Simulation summary

Formula; Space group; Method; Result; lab value
Co7Ni9; Pm-3m, No. 221; r²SCAN; "permittivity at 633 nm (ε1) -5.8; permittivity at 633 nm (ε2) 16"; -
C2H3N; P2_1/c, No. 14; r2SCAN+rVV10; "hole mass (along [10−1]) 3.6 m_e; hole mass (along b) 7.3 m_e; hole mass (at 25° from the normal to the bc plane) 25 m_e"; -
Sr2Zn3Ga; Cm; r²SCAN; "width of hyperbolic range 0.00 eV; mean interband ε2 from 800 to 2500 nm 37"; -
YNiPd2Ga4; R-3m; r²SCAN; "interband ε2 (0.5 eV) 56; interband ε2 (0.75 eV) 46; interband ε2 (1 eV) 32; interband ε2 (1.25 eV) 21; interband ε2 (1.5 eV) 14; interband ε2 (2 eV) 13"; -
Bi4CdS7; Cm, No. 8; r2SCAN+rVV10; formation energy -0.5 eV per atom; -
C10H14CrN2NaO8; C2/c; r2SCAN+rVV10; "field gradient Vzz (Na) -0.96 ×10²¹ V/m²; field gradient's asymmetry (Na) 0.95; quadrupole coupling size (Na) 2.42 MHz; highest NQR line (Na) 1.38 MHz; field gradient Vzz (Cr) 2.22 ×10²¹ V/m²; field gradient's asymmetry (Cr) 0.75"; -
YPd5Sn2; Immm, No. 71; r²SCAN; "field gradient Vzz (Y) 7.48 ×10²¹ V/m²; field gradient's asymmetry (Y) 0.68; field gradient Vzz (Sn) -23.1 ×10²¹ V/m²; field gradient's asymmetry (Sn) 0.03"; -
Cs5KH6; C2/m, No. 12; r2SCAN+rVV10; "mean Bader charge (Cs) 0.76 e; mean Bader charge (K) 0.80 e; mean Bader charge (H) -0.76 e"; -
CdI2-type VI2; -; HSE; sizes of the largest moments within atomic spheres (V) 2.70 μB; -
Ga2S3; R-3m, No. 166; r2SCAN+rVV10; bulk modulus 47 GPa; Ga2S3 (Cc): bulk modulus 49 GPa (powder, high-pressure X-ray diffraction data of Lai et al.)
Cs3Li2F6; I4/mmm, No. 139; r²SCAN; "nearest neighbours (Li–F) 1.87 Å; nearest neighbours (Cs–F) 2.92 Å"; -
Pt5As; C2/m, No. 12; r²SCAN; "width of hyperbolic range 0.00 eV; mean interband ε2 from 800 to 2500 nm 60"; -
La6Co2Pd; P-31m; r2SCAN+rVV10; volume 32 Å³ per atom; -
CaAg6F12; P1; r²SCAN; "elastic constant (C45) -0.3 GPa; elastic constant (C46) 2.1 GPa; elastic constant (C56) -0.2 GPa"; -
Ti6FeZn2; P-62m, No. 189; r²SCAN; "electrons per atom (filled shells, Ti 3d) 3.0; band centre from the Fermi level (filled shells, Ti 3d) -1.28 eV; electrons per atom (filled shells, Fe 3d) 7.0; band centre from the Fermi level (filled shells, Fe 3d) -2.17 eV; electrons per atom (filled shells, Zn 3d) 9.9; band centre from the Fermi level (filled shells, Zn 3d) -7.04 eV"; -
Cs2AgEuCl6; Fm-3m, No. 225; HSE; calculated least direct gap 1.12 eV; -
quadruple perovskite Cu3CdFe4O12; -; r²SCAN; Curie Weiss temperature -296 K; -
Pt2Ag3Au2; C2/m, No. 12; r²SCAN; calculated band gap with spin-orbit coupling 0.00 eV; -
La8Ir5Ag; I-4, No. 82; r²SCAN; "mean Bader basin volume (La) 22.9 Å³; mean Bader basin volume (Ir) 32.1 Å³; mean Bader basin volume (Ag) 30.3 Å³"; -
AgS2; P2/c, No. 13; r²SCAN; resistivity times mean free path along worst axis 250 ×10⁻¹⁶ Ω m²; -
ZnCr2(PO4)2; C2/c; r2SCAN+U; "field gradient Vzz (Zn) -10.8 ×10²¹ V/m²; field gradient's asymmetry (Zn) 0.61; quadrupole coupling size (Zn) 31.9 MHz; highest NQR line (Zn) 9.00 MHz"; -
Y3Zn3Ge; Imm2, No. 44; r²SCAN; "electrons per atom (filled shells, Y 4d) 2.3; band centre from the Fermi level (filled shells, Y 4d) -1.65 eV; electrons per atom (filled shells, Zn 3d) 9.9; band centre from the Fermi level (filled shells, Zn 3d) -7.31 eV; electrons per atom (filled shells, Ge 4s) 1.5; band centre from the Fermi level (filled shells, Ge 4s) -8.80 eV"; -
SrPd4O8; R-3m, No. 166; r²SCAN; volume 15 Å³ per atom; -
Pu2O(AsO4)2; C2221; r2SCAN+U; "electrons per atom (filled shells, As 4p) 1.1; band centre from the valence band top (filled shells, As 4p) -5.44 eV; electrons per atom (filled shells, O 2p) 4.8; band centre from the valence band top (filled shells, O 2p) -2.98 eV"; -